DFT results

r2SCAN+rVV10 predicts that InNbCl$_3$ in No. 148 has a mean atomic volume of 25.3 Å³ per atom.

r2SCAN+U gives WMoO$_6$ in No. 2 a high-frequency dielectric constant of 5.26, a frequency of the softest optical mode at the Brillouin-zone center of 57 cm^-1, an ω$_{max}$(Γ) with LO–TO splitting of 1052 cm^-1, a wavenumber of the lowest infrared-active vibration of 74 cm^-1 and a static birefringence Δn(0) of 7.81.

r2SCAN+U+rVV10 gives Ca$_2$Ni$_3$O$_8$ in No. 12 a magnetic moment per atom of 0.00 μB/atom.

r2SCAN, for the best-conducting or the mean polarisation gives Li$_3$MgHf$_8$Zr$_4$N$_{16}$ in No. 42 an energy of the lowest-lying plasmon mode for the most conducting or the mean polarization of 2.10 eV.

r2SCAN predicts that LiGe in No. 63 has a mean atomic volume of 18.3 Å³ per atom. When LiGe (I41/a) is measured, the volume is 17.23 Å³/atom (293 K, diffraction).

r2SCAN gives LaB$_2$C$_2$ in No. 127 a bulk modulus of 169 GPa.

r2SCAN+U gives Li$_6$CrF$_8$ in No. 139 (remark: the magnetic order is undecided) a magnetic moment per atom of 0.27 μB/atom.

r2SCAN gives the (211) surface of Ni2CrWO8 in Pmmn a γ$_{surf}$ of 0.60 J/m2.

r2SCAN+rVV10 predicts that the (0001) WMoSeS$_3$ surface in No. 156 has a γ$_{surf}$ of 0.19 J/m2.

HSEsol predicts that MgAu2HfS4 in C2/c has a high-frequency dielectric constant of 6.60, a frequency of the softest optical mode at the Brillouin-zone center of 17 cm^-1 and an ω$_{max}$(Γ) with LO–TO splitting of 441 cm^-1.

vdW-DF-cx predicts that K2PdPoSe in Imm2 has a mean atomic volume of 30.4 Å³ per atom.

G0W0@r2SCAN predicts that PtCu$_4$ in No. 87 has a G0W0 electron lifetime at 2 eV of 12.1 fs, an inelastic mean free path (IMFP) of 2 eV electrons from G₀W₀ of 13.8 nm, an inelastic mean free path (IMFP) of 5 eV electrons from G₀W₀ of 2.3 nm, a G0W0 quasiparticle lifetime of holes 2 eV below the Fermi level of 7.6 fs and an inelastic mean free path (IMFP) of 2 eV holes from G₀W₀ of 1.2 nm.